First-principles data

With HSE06, we obtain for Li on Ga's site next to Mg on Ga's site in wurtzite GaN (P63mc) a net magnetic moment of the defect with charge -1 of 2 Bohr magnetons, a net magnetic moment of the defect with charge -2 of 1 Bohr magnetons and a net magnetic moment of the defect with charge -3 of 0 Bohr magnetons.
Calculations on the (010) 3C-SrIrO3 surface (top layer O, then Ir) with r²SCAN yield a work function Φ of 6.0 eV. Experimentally, SrIrO3 (orthorhombic perovskite, Pnma) has a work function of 5.3 eV (film, XPS secondary electron cut-off).
Calculations on B vacancy in Tm4O4(BO3)Cl (P21/c) with HSE06 (remark: 4f levels left out) yield a (2+/+) level relative to the valence band maximum of 0.40 eV, a (2+/+) level's depth below the conduction band minimum of 6.14 eV, a (+/0) level relative to the valence band maximum of 1.57 eV, a donor ionization energy (+/0) of 4.96 eV, an acceptor ionization energy (0/-) of 2.08 eV and a (0/-) level's depth below the conduction band minimum of 4.46 eV.
Calculations on the point defect S_{i} in KCuS (Pnma) with r2SCAN+rVV10 with HSE06 band edges (remark: further charges may be stable) yield a ZPL (e⁻ capture at q = 0) of 1.49 eV, a lattice relaxation energy for electron capture by the 0 charge state of 0.78 eV, a photoluminescence peak energy for radiative recombination of a conduction-band electron with the defect in charge state 0 of 0.70 eV and a FWHM at 300 K of the luminescence from electron capture by a centre of charge 0 of 0.49 eV.
With HSE06, we obtain for Si on In's site next to interstitial F in bixbyite In2O3 (Ia-3) (remark: the host may rearrange around Si_In–F_i(+1); Si_In–F_i(0) is lower with its parts further apart; Si_In–F_i can rearrange into a lower defect) a (+/0) level relative to the valence band maximum of 1.47 eV and a donor ionization energy (+/0) of 1.14 eV.
Calculations on an excess electron self-trapped as a small polaron in ordered Cd0.5Zn0.5Se (I-42d) with r2SCAN+rVV10 (remark: no self-trapped carrier was found) yield a self-trapping energy of 0.00 eV.
Calculations on the point defect As_{i} in B-tantalum(V) oxide (C2/c) (Δμ at the growth limit of lowest defect ΔH_f) with r2SCAN with HSE06 band edges (remark: further charges may be stable) yield a formation energy (charge +5, Fermi level at VBM) of -11.11 eV, a formation energy (charge +4, Fermi level at VBM) of -7.88 eV, a formation energy (charge +3, Fermi level at VBM) of -5.76 eV, a formation energy (charge +2, Fermi level at VBM) of -1.75 eV, a formation energy (charge +1, Fermi level at VBM) of 1.48 eV and a formation energy (charge 0, Fermi level at VBM) of 5.18 eV.
With r2SCAN+U, we obtain for the (10-1) surface of TaVO4 (P21/c) (ending in 2 O over TaV, from the bulk band edges) a CBM depth below vacuum of 5.4 eV.